At the PBEsol level, Pb3Si5 in Pmm2 (-2% biaxial strain in the (001) plane) shows a volume of 26.1 Å³/atom.
According to PBEsol, CaMn2O4 in I41/a (remark: not the ground state) has a volume of 11.5 Å³/atom. As measured, CaMn2O4 (Pbcm) has a volume of 10.91 Å³/atom (300 K, diffraction).
According to PBE+D3(BJ), VSnS4 in P2/m has a volume of 19.5 Å³/atom.
At the PET-MAD-S 1.6 (machine-learned potential) level, O8PbSiZr2 in I-4m2 shows a volume of 12.5 Å³/atom.